Computed values

tetragonal Li4MoO5 (space group I4, tetragonal) by r²SCAN => cell volume per atom 8.8 Å3/atom [measured: Li4MoO5 (P-1): volume 8.91 Å³/atom (diffraction)]
IrBeB (space group P4/nmm) by r2SCAN+rVV10 => cell volume per atom 9.5 Å3/atom
tetragonal Tl2HgSnSe4 (space group I-42m, tetragonal) by r2SCAN+rVV10 => cell volume per atom 28.0 Å3/atom
hexagonal SrHgSi (space group P63/mmc, hexagonal) by r²SCAN => cell volume per atom 26.2 Å3/atom
monoclinic KInGe2O6 (space group C2/c, monoclinic) by r²SCAN => cell volume per atom 13.4 Å3/atom
orthorhombic BaThAlP3 (space group Cmcm, orthorhombic) by r2SCAN+rVV10 => cell volume per atom 26.8 Å3/atom
PbBrCl3 (space group P21/m) by r2SCAN+rVV10 => cell volume per atom 30.7 Å3/atom
triclinic CaZn(SCN)4 (space group P-1, triclinic) by r²SCAN => cell volume per atom 20.3 Å3/atom
K3Lu(PO4)2 (space group P-3m1) by r²SCAN => cell volume per atom 14.6 Å3/atom [measured: K3Lu(PO4)2 (P-3): volume 14.68 Å³/atom (diffraction)]
NaInO2 (space group R-3m) by r²SCAN => cell volume per atom 12.4 Å3/atom
M'-LuTaO4 (space group P2/c, monoclinic) by r²SCAN => cell volume per atom 11.9 Å3/atom [measured: volume 11.92 Å³/atom (diffraction)]
AuOBr (space group C2/c) by r2SCAN+D4 => cell volume per atom 21.2 Å3/atom
BaCuIn6 (space group P4/mmm) by r²SCAN => cell volume per atom 26.5 Å3/atom
tetragonal CsTiTcAs2 (space group I-4m2, tetragonal) by r²SCAN => cell volume per atom 25.0 Å3/atom
trigonal BaCu2As2 (space group P-3m1, trigonal) by GGA-PBEsol => cell volume per atom 21.4 Å3/atom
tetragonal Cs3K9O4I4 (space group P4/mmm, tetragonal) by r2SCAN+rVV10 => cell volume per atom 31.9 Å3/atom
ZrSiS (space group P4/nmm) by r²SCAN => cell volume per atom 17.1 Å3/atom [measured: volume 16.86 Å³/atom (diffraction)]
triclinic NaI3Br3 (space group P1, triclinic) by r2SCAN+rVV10 => cell volume per atom 35.0 Å3/atom
orthorhombic YSBr (space group Pmmn, orthorhombic) by optB86b-vdW => cell volume per atom 28.9 Å3/atom
Ba4Ti3SnO12 (space group R3m) by r2SCAN+rVV10 => cell volume per atom 13.1 Å3/atom
cubic La4NTe4 (space group P-43m, cubic) by r2SCAN+rVV10 => cell volume per atom 31.0 Å3/atom
cubic DyRhBi (space group F-43m, cubic) by GGA-PBEsol => cell volume per atom 23.6 Å3/atom
tetragonal Ca3SnTe4 (space group I4/mmm, tetragonal) by r2SCAN+rVV10 => cell volume per atom 32.1 Å3/atom
triclinic Li4WO5 (space group P-1, triclinic) by r2SCAN+U => cell volume per atom 8.9 Å3/atom
tetragonal Li2CN2 (space group I4/mmm, tetragonal) by HSE => cell volume per atom 11.7 Å3/atom [measured: volume 11.78 Å³/atom (diffraction)]
tetragonal Ba2Al2WO8 (space group P4bm, tetragonal) by r²SCAN => cell volume per atom 15.5 Å3/atom
Sc2B2O5F2 (space group I-42m) by r²SCAN => cell volume per atom 11.6 Å3/atom
hexagonal RhSn (space group P-62m, hexagonal), spin polarisation off by r²SCAN => cell volume per atom 19.5 Å3/atom [measured: RhSn (P213): volume 16.92 Å³/atom (diffraction)]
tetragonal Lu4Se5 (space group I4/m, tetragonal) by r²SCAN => cell volume per atom 24.2 Å3/atom
AcOBr (space group P4/nmm) by r2SCAN+rVV10 => cell volume per atom 23.0 Å3/atom [measured: volume 22.62 Å³/atom (diffraction)]
SrOsPH (space group P4/nmm) by r2SCAN+rVV10 => cell volume per atom 17.1 Å3/atom
trigonal LiCaYN2 (space group P3m1, trigonal) by r2SCAN+rVV10 => cell volume per atom 14.5 Å3/atom